Computed values

With PBE0@PBE, we obtain for monoclinic MgZn$_2$O$_3$ [C2/m] (uniaxial strain ∥ [100]: +1.6%) a computed E$_g$^dir of 4.246 eV. Experiment gives MgZn2O3 (alloy, P63mc) a band gap of 3.99 eV (film, optical transmission).
Calculations on tungsten with PBE yield a B$_0$ of 307 GPa. In experiments on it, the bulk modulus is 310 GPa (bcc, 298 K).
With r²SCAN, we obtain for Pb2ZrSnO6 [Amm2] a formation enthalpy of -2.2 eV atom⁻¹.
With HSE06, we obtain for trigonal Sr$_3$HfTi$_2$O$_9$ [P$\bar{3}$m1] (-1.5% biaxial strain parallel to (0001)) a computed E$_g$^dir of 4.052 eV.
Calculations on tetragonal GeSi$_3$O$_8$ [P$\bar{4}$] with HSE06@PBE yield a computed E$_g$^dir of 7.198 eV.
With PBE+U, we obtain for monoclinic Li$_2$VP$_2$O$_8$ [Cc] a net magnetization of 0.1 μ_B/atom.
Calculations on cubic NiW$_2$ [Fm$\bar{3}$m] (in the NiCu$_2$ lattice) with WC yield a net magnetization of 0.0 μ_B/atom.
With MACE-MPA-0 (machine-learned potential), we obtain for MnP-type vanadium arsenide a mean atomic volume of 15 Å^3/atom.